First-principles data

In2N4ScY (P4mm) by PET-OMAD-S (machine-learned potential) → elastic constant C44 115.6 GPa, Poisson's ratio (Hill average) 0.241, longitudinal speed of sound in a polycrystal 6.689 km/s, transverse speed of sound in a polycrystal 3.905 km/s, elastic Debye temperature 552.8 K
MgRb2Se4Zn2 (C2/m) by PBEsol → mean electronic relative permittivity 5.407, long-wavelength refractive index (mean over directions) 2.325
CdPb3Rh2 (Fmmm) by PBEsol → volume 23 Å³/atom
Ag3Co3S5Se (Cm) by HSE06 → energy of formation -0.4 eV/atom
MoNi4ReTi6 (I4/mmm) by SOGGA → energy of formation -0.4 eV/atom
Ni2Si2Ta (I4/mmm) by AM05 → lowest optical phonon at the zone centre (negative if imaginary) 139.6 cm⁻¹
Ag2ZnSiO4 (Pc), -1% uniaxial strain along [001] by SG4 → energy relative to the unstrained cell 0.160 meV/atom, uniaxial stress, positive in tension -0.384 GPa
Ga4InP2Sb3 (I-4m2) by MACE-MPA-0 (machine-learned potential) (remark: without LO-TO splitting) → top optical phonon 327 cm-1
Na2LiSb (F-43m) by HSE06 → lattice constant a 7.162 Å, density 3.158 g/cm³, mean distance to the nearest neighbour 3.101 Å
HgMg3S3Te (R3m) by HSE06 → calculated band gap 0.9 eV
iron platinum (FePt) (Pmma) by HSE06 → density of states within about 0.4 eV of the Fermi level 0.424 states/eV per atom, largest spin moment on one atom 3.595 μB; vs experiment: FePt (chemically ordered): ordered moment = 2.8 μB (for Fe, neutron diffraction)
Ga2SeTe2 (Imm2) by PBEsol → bulk modulus 27 GPa; vs experiment: Ga2SeTe2 (defect zincblende, aperiodic 2D vacancy structures, F-43m): bulk modulus = 38 GPa (powder, 300 K, high-pressure X-ray diffraction in diamond anvil cell)
S2Se2SnTi (C2) by PBEsol → volume 29 Å³/atom
boron monophosphide (BP) (P-6m2), ε = -3% along [1-100], all other strain components zero by GW (G₀W₀@HSE06) → calculated smallest direct gap 1.334 eV; vs experiment: BP (F-43m): smallest direct gap = 4.25 eV (film, photo- and electroreflectance)
GaIn5P4Sb2 (C222), -0.5% uniaxial strain parallel to [010] by SG4 → volume 27 Å³/atom
Ba3OSe2 (P-3m1) by SevenNet-0 (machine-learned potential) → energy of formation -2.2 eV/atom
half-Heusler IrSbZr by PET-OMAD-S (machine-learned potential) → shear modulus (Hill average) 59.32 GPa, Young's modulus (Hill average) 159.6 GPa, elastic constant C11 238.6 GPa, elastic constant C12 139.1 GPa, elastic constant C44 66.71 GPa, Poisson's ratio (Hill average) 0.345
AgCl4In (I-4), at 1.5 GPa by LDA → volume 24 Å³/atom
Cs2KZrOH5 (I4mm) by SevenNet-l3i5 (machine-learned potential) (remark: without LO-TO splitting) → top optical phonon 1469 cm-1
Ca2N2Y (C2/m) by PET-OMat-S (machine-learned potential) → highest zone-centre vibration of the computed cell 509.7 cm⁻¹
As2BiY3 (P-3m1), +0.8% (0001) biaxial strain by r2SCAN (remark: without LO-TO splitting) → top optical phonon 200 cm-1
HNSr (Cmcm) by HSE06 → calculated band gap 2.4 eV
Ti2Pd3 (C2/m) by EAM (force field) (remark: without LO-TO splitting) → top optical phonon 267 cm-1
CoNiGe4 (R-3m), at 7.5 GPa by r2SCAN → density of states within about 0.2 eV of the Fermi level 0.240 states/eV per atom
Al2Ga3InN6 (Cm) by r2SCAN (remark: without LO-TO splitting) → top optical phonon 763 cm-1
O2PbV (R-3m) by BEEF-vdW → net moment 0.4 μB/atom
Al3BN2P2 (P-4m2), +0.8% (001) biaxial strain by r2SCAN → lowest optical phonon at the zone centre (negative if imaginary) 186.6 cm⁻¹
Cd4MgS2Se3 (C2) by PBEsol → mean electron mass 0.11 m_e
Bi3Rb3SSe3Te2 (Cm) by PBEsol → shear modulus (Hill average) 17.49 GPa, Young's modulus (Hill average) 44.29 GPa, Poisson's ratio (Hill average) 0.266, longitudinal speed of sound in a polycrystal 3.044 km/s, transverse speed of sound in a polycrystal 1.719 km/s
BeCdP4Sn2 (I-4) by GLLB-SC → hole mass (harmonic mean over directions) 0.226 m_e
tetragonal manganese mononitride, under biaxial strain of +2.4% in the (001) plane, other dimensions fixed by HSE06 → net moment 0.0 μB/atom
B2CrFe (Amm2) by PBEsol+DMFT → calculated band gap 0.0 eV